Calculated properties

[vdW-DF2] BiGaO₃ (space group P6₃/mmc, #194) (remark: without LO-TO splitting): highest phonon wavenumber at q = 0 (without LO–TO splitting) = 616 cm⁻¹
[r²SCAN] α-elemental tin, +1.5% biaxial strain parallel to (001): calculated E_g = 0.00 eV; vs lab value: unstrained Sn (Fd-3m): band gap 0 eV (at an unstated temperature)
[GGA-PBE] ScCuOTe (space group Pmm2, #25), +2% biaxial strain parallel to (001): strain energy = 8.525 meV/atom, average in-plane stress (tensile positive) = 3.568 GPa
[GGA-PBE] La₃FeAl₂O₉ (space group P4/mmm, #123), -1.5% axial strain in the [001] direction: average transverse strain = 0.412 %
[GGA-PBEsol] CSn₂SiO₈ (space group P3m1, #156): crystal density = 2.808 g/cc, ⟨d_NN⟩ = 1.558 Å, lattice parameter along the a axis = 5.597 Å, c = 8.836 Å, mean C-site bond distance (CN = 4) = 1.389 Å
[GGA-PBEsol] Cd₄HgSe₅ (space group Imm2, #44): crystal density = 6.139 g/cc, ⟨d_NN⟩ = 2.636 Å, lattice parameter along the a axis = 4.313 Å, lattice parameter b = 21.54 Å, c = 6.087 Å, mean Se-site bond distance (CN = 4) = 2.638 Å
[optB86b-vdW] Li2RhScO4 (space group P-3m1), on the lattice of Li2RhAlO4: calculated minimum direct band gap = 1.357 eV
[r2SCAN+rVV10] TiPdTe4 (space group P2/m): density of states within about 0.4 eV of the Fermi energy = 0.533 states/eV per atom
[revTPSS] CuNi₂O₄ (space group Fd-3m, #227): maximum local spin moment = 0.539 Bohr magnetons
[DFT-LDA] GaSe, sheet: mean 2D Young's modulus = 73.19 N/m
[GFN1-xTB (tight binding)] Ga₃PO₇ (space group R3m, #160), +1% biaxial strain parallel to (0001): strain energy = 1.577 meV/atom, average in-plane stress (tensile positive) = 2.133 GPa
[PBE+D3(BJ)] Fe₄S₃Te (space group P4mm, #99), +1% biaxial strain parallel to (001): magnetic moment = 0.01 Bohr magnetons per atom
[GGA-PBEsol] rock-salt lanthanum monoselenide (space group Fm-3m, #225): incompressibility = 78 GPa; vs lab value: bulk modulus 74 GPa (powder, synchrotron X-ray diffraction in a diamond anvil cell)
[DFT-LDA] TiMo (space group Cmmm): density of states within about 0.2 eV of the Fermi energy = 1.065 states/eV per atom, average v_F = 4.946 10⁵ m/s
[GGA-PBEsol] Ru₃Ni (space group Pmmm, #47), under 2.5 GPa: density of states within about 0.2 eV of the Fermi energy = 1.194 states/eV per atom, average v_F = 3.809 10⁵ m/s
[PW91] NiCu (space group Pmmn, #59), -0.75% biaxial strain parallel to (001): density of states within about 0.2 eV of the Fermi energy = 0.960 states/eV per atom, average v_F = 2.296 10⁵ m/s